Simulation summary

GaAlO3 (space group R-3), +0.75% biaxial strain in the (0001) plane
functional: GGA-PBEsol
calculated band gap: 3.5 eV
measured: GaAlO3 (alloy, R-3c): band gap = 6.45 eV (film, XPS energy-loss onset)

B4 ZnO
functional: GGA-PBEsol
lattice constant a: 3.230 Å
lattice constant c: 5.215 Å
density: 5.737 g/cm³
mean distance to the nearest neighbour: 1.969 Å
shortest distance from O to its first shell of neighbours: 1.969 Å
longest distance from O to its first shell of neighbours: 1.976 Å
measured: a = 3.25, c = 5.21 Å, density = 5.67 g/cm³ (298 K)

TlSbO3 (space group R-3)
functional: r2SCAN meta-GGA
volume: 15 Å³/atom
measured: TlSbO3 (P6322): volume = 17.40 Å³/atom (diffraction)

Mn3PtTe4 (space group C2/m), spins alternating (010) planes
functional: GGA-PBEsol
calculated band gap: 0.0 eV

BaCaTi2O6 (space group Fm-3m), on the lattice of BaSrTi2O6
functional: DFT-LDA
mean distance to the nearest neighbour: 2.116 Å
mean distance from the Ca site to its 12 nearest neighbours: 2.764 Å

MoW3S8 (space group Imm2)
functional: PET-OMAD-S+D3(BJ) (machine-learned potential)
volume: 16 Å³/atom

TlMnGe2O6 (space group C2/c)
functional: PBE+U
energy of formation: -1.9 eV/atom

MgZnO2 (space group Fd-3m)
functional: rigid-ion Morse (force field)
volume: 9 Å³/atom